First-principles data

[DFT (LDA)] Na2Nb4O11 in Cmm2: computed bandgap = 1.66 eV; vs measured: Na2Nb4O11 (C2/c): band gap 3.6 eV (powder)